First-principles data

- NdTe (Fm-3m), no spin: r2SCAN meta-GGA cell volume per atom 32.1 Å^3/atom [observed: NdTe (Fm-3m): volume = 30.69 Å³/atom (diffraction)]
- AcTaO4 (I41/a, tetragonal): r2SCAN meta-GGA cell volume per atom 15.3 Å^3/atom
- Fe6CoSi (R3m): r2SCAN meta-GGA cell volume per atom 11.3 Å^3/atom
- BaMo2TeO9 (P21, monoclinic): r2SCAN meta-GGA cell volume per atom 14.2 Å^3/atom [observed: volume = 14.07 Å³/atom (293 K, diffraction)]
- Fe4Ni5Zn (Pmmm, orthorhombic): r2SCAN meta-GGA cell volume per atom 11.3 Å^3/atom
- Cs2ZrF6 (P-3m1, trigonal): r2SCAN meta-GGA cell volume per atom 19.6 Å^3/atom [observed: volume = 19.81 Å³/atom (diffraction)]
- K3SbS3 (P213, cubic): r2SCAN+rVV10 cell volume per atom 29.5 Å^3/atom
- TiPdGe (P-62m, hexagonal): r2SCAN meta-GGA cell volume per atom 15.6 Å^3/atom [observed: volume = 15.52 Å³/atom (293 K, diffraction)]
- Al4(P2S6)3 (C2, monoclinic): r2SCAN+rVV10 cell volume per atom 20.4 Å^3/atom
- zincblende InN: r2SCAN meta-GGA cell volume per atom 15.6 Å^3/atom [observed: InN (P63mc): volume = 15.39 Å³/atom (diffraction)]
- chalcopyrite BeSnAs2 (I-42d): r2SCAN+rVV10 cell volume per atom 22.0 Å^3/atom
- Cr3PdN (P-4m2, tetragonal), spin polarisation off: r2SCAN meta-GGA cell volume per atom 11.0 Å^3/atom